Computed values

Measurements on C23H11F5O2S2 (P-1) at ambient pressure find a volume of 11.21 Å³/atom (293 K, diffraction). We ran DFT-LDA on C$_{23}$H$_{11}$F$_5$O$_2$S$_2$ [#2] (at 1 GPa) and found that its mean atomic volume is 9.3 Å3/atom. Experiment gives C18H4F4N4S4 (P-1) at ambient pressure a volume of 12.15 Å³/atom (93 K, diffraction). We ran r²SCAN+rVV10 on C$_{18}$H$_4$F$_4$N$_4$S$_4$ [#2] (at 3 GPa) and found that its mean atomic volume is 10.4 Å3/atom. We ran DFT (PBEsol) on Zn$_4$Hg$_3$CdSe$_8$ [#156] (-1.6% biaxial strain in the (10-10) plane) and found that its mean atomic volume is 25.0 Å3/atom. When SrLaCuS3 [Cmcm] is calculated with DFT (PBEsol), the mean atomic volume is 22.9 Å3/atom. When ordered PuAs$_{0.75}$P$_{0.25}$ [#221] is calculated with TM, the mean atomic volume is 23.6 Å3/atom. We ran r2SCAN meta-GGA on GaAlLi$_2$K$_4$P$_4$ [#23] (at 8 GPa) and found that its mean atomic volume is 19.5 Å3/atom. When WMo3S4Se2Te2 [P3m1] (P3m1 order with 8% unlike pairs) is calculated with rev-vdW-DF2, the mean atomic volume is 20.3 Å3/atom. When magnesium gallate [#64] is calculated with MACE-MPA-0 (machine-learned potential), the mean atomic volume is 11.3 Å3/atom. When PtIrCa$_2$O$_6$ [#164] is calculated with DFT (PBEsol), the mean atomic volume is 12.9 Å3/atom. When HfScSb [#129] is calculated with PET-OMAD-S (machine-learned potential), the mean atomic volume is 22.2 Å3/atom. We ran DFT (PBEsol) on Ca$_2$SbTaO$_6$ [#148] (at 6 GPa) and found that its mean atomic volume is 12.9 Å3/atom. We ran MACE-MPA-0 (machine-learned potential) on infinite-layer NiLaO$_2$ (at 15 GPa) and found that its mean atomic volume is 12.3 Å3/atom. When C$_6$H$_{14}$N$_4$O$_4$Se$_2$ [#2] is calculated with SevenNet-l3i5+D3(BJ) (machine-learned potential) (remark: doubtful: it relaxed to a cell whose proportions differ from the given one's by over 8%), the mean atomic volume is 10.6 Å3/atom. We ran MACE-MPA-0 (machine-learned potential) on zinc silicon phosphide [#33] (+0.75% uniaxial strain along [100]) and found that its mean atomic volume is 19.7 Å3/atom. We ran HSE06 hybrid DFT on SnZrS$_4$ [#115] (-3% uniaxial strain along [001]) and found that its mean atomic volume is 23.4 Å3/atom. When In3GaN2Sb2 [Pm] is calculated with DFT (PBEsol), the mean atomic volume is 20.9 Å3/atom. We ran MACE-MPA-0 (machine-learned potential) on LaPt2P [Cmmm] and found that its mean atomic volume is 19.6 Å3/atom. We ran HSEsol on In$_2$Sc$_2$La$_2$O [#139] and found that its mean atomic volume is 24.1 Å3/atom. When Cu$_3$BeO$_4$ [#215] is calculated with HSE03+SOC, the mean atomic volume is 9.9 Å3/atom. We ran r2SCAN meta-GGA on ZnPd$_5$Sb [#123] and found that its mean atomic volume is 16.5 Å3/atom. When Pd2AgSn [P4/mmm] is calculated with r2SCAN meta-GGA (remark: doubtful: it relaxed to a cell whose proportions differ from the given one's by over 8%), the mean atomic volume is 16.9 Å3/atom. We ran DFT (PBEsol) on RuHf$_2$Ge [#11] and found that its mean atomic volume is 18.0 Å3/atom. We ran DFT-LDA on B2 IrAl [Pm-3m] (+2% uniaxial strain along [110]) and found that its mean atomic volume is 13.2 Å3/atom. As measured, unstrained Sr2TiO4 (I4/mmm) has a volume of 13.58 Å³/atom (diffraction). We ran rigid-ion Morse (force field) on Ruddlesden-Popper strontium orthotitanate (+3% uniaxial strain along [110]) and found that its mean atomic volume is 14.1 Å3/atom. When In$_2$Ba$_3$P$_4$ [#15] is calculated with SevenNet-0 (machine-learned potential), the mean atomic volume is 31.1 Å3/atom. We ran MACE-MPA-0 (machine-learned potential) on ordered Mg$_{0.5}$Cd$_{0.5}$Te [#115] and found that its mean atomic volume is 35.7 Å3/atom. When As2SeSBr2 [Pm] is calculated with r²SCAN+D3(BJ), the mean atomic volume is 26.1 Å3/atom. We ran rMS-RPBEl on Zn$_3$Ni [#139] and found that its mean atomic volume is 12.7 Å3/atom. When Sb$_3$S$_3$O$_2$ [#139] (-1.5% biaxial strain in the (001) plane) is calculated with rev-vdW-DF2, the mean atomic volume is 18.8 Å3/atom. When Mo$_6$NbTa$_5$ [#71] (-3% biaxial strain in the (100) plane) is calculated with DFT (PBEsol), the mean atomic volume is 15.9 Å3/atom. We ran HSE06 hybrid DFT on CdGa4As4Se [R3m] and found that its mean atomic volume is 23.9 Å3/atom. When RuSrBa$_2$S$_6$ [#87] is calculated with DFT (PBEsol), the mean atomic volume is 24.0 Å3/atom.